Simulation summary

DFT-PBEsol gives LaTa2Si2 [I4/mmm] an average DOS within approximately ±0.2 eV of the Fermi level of 0.367 states/eV per atom. WC predicts that TiSi3NbC5 [P3m1] has an average DOS within approximately ±0.2 eV of the Fermi level of 0.317 states/eV per atom. DFT-r2SCAN gives Ca5Ga2P4 [Cmce] (at 2 GPa) a V/N of 25.9 Å³/atom. DFT-HSE06 predicts that NbGeO4 [I-4] has a calculated band-gap energy of 0.00 eV. MACE-MPA-0 (machine-learned potential) gives Hf3RhNi2Al3 [P-62m] a formation energy from the elements of -0.71 eV per atom. DFT (LDA) predicts that MgSc2Fe [P4/mmm] (+2% biaxial strain in the (001) plane, other dimensions held) (remark: doubtful) has a mean Fermi speed of 3.276 10⁵ m/s. MACE-MPA-0 (machine-learned potential) gives VNb5Sn2 [P-4m2] an elastic stiffness c44 of 61.52 GPa, a Poisson's ratio (Voigt–Reuss–Hill average) of 0.298, a longitudinal sound velocity v_l (polycrystalline) of 5.107 km s⁻¹, an isotropic aggregate V_S of 2.738 km s⁻¹ and a Debye temperature from elastic constants of 343.6 K. r2SCAN+D3(BJ) gives magnesium telluride (MgTe) [R-3m] a V/N of 32.8 Å³/atom. Measurements on MgTe (P63mc) find a volume of 33.00 Å³/atom (diffraction).